At the PBE level, Al1 La2 Lu1 O6 in R-3 shows an atomic volume of 12.9 Å3/atom.

At the MACE-MPA-0 (machine-learned potential) level, C1 N1 Ta2 Ti2 in Pm shows an atomic volume of 13.2 Å3/atom.

According to PBEsol, Fe1 Ni2 in I4/mmm ((001)-plane biaxial strain: +2.4%) has an atomic volume of 10.9 Å3/atom.

At the PET-OMAD-S (machine-learned potential) level, ordered Ga0.5Al0.5P0.75As0.25 in Cm ([001] axis strained uniaxially by +0.5%) shows an atomic volume of 20.9 Å3/atom.

At the PBEsol level, La3 Nb1 S14 Ta1 Y3 in P1 shows an atomic volume of 22.6 Å3/atom.

At the rev-vdW-DF2 level, Nb1 O6 Pb2 Ti1 in P4/mmm (at p = 5 GPa) shows an atomic volume of 12.8 Å3/atom.

According to SevenNet-0+D3(BJ) (machine-learned potential), O9 Pb3 Ti1 Zr2 in Pm ((001)-plane biaxial strain: +1%) has an atomic volume of 14.5 Å3/atom.

At the MACE-MPA-0+D3(BJ) (machine-learned potential) level, ordered Mg0.5Zn0.5SnO3 in Cm shows an atomic volume of 12.1 Å3/atom.

At the LAK level, high quartz (SiO2) shows an atomic volume of 13.6 Å3/atom. As measured, it has a volume of 13.23 Å³/atom (diffraction).

According to PBEsol, MgCdZn2O4 in Ima2 has an atomic volume of 13.5 Å3/atom.

According to GFN1-xTB (tight binding), Ga6P5As in P3m1 (+2% biaxial strain in the (0001) plane) has an atomic volume of 23.4 Å3/atom.

At the r²SCAN level, griceite (LiF) (at p = 5 GPa) shows an atomic volume of 7.5 Å3/atom. When LiF (Fm-3m) at ambient pressure is measured, the volume is 8.17 Å³/atom (diffraction).

At the rVV10 level, B1 Cr1 N2 in P-6m2 shows an atomic volume of 13.2 Å3/atom.

According to r2SCAN+rVV10, PbSi4C3Ge2 in R3m has an atomic volume of 15.1 Å3/atom.

According to PBEsol, Hf1 O4 Sn1 in P4/mmm (at p = 4 GPa) has an atomic volume of 10.7 Å3/atom.

According to PBE, As1 In3 P2 in I-4m2 has an atomic volume of 27.5 Å3/atom.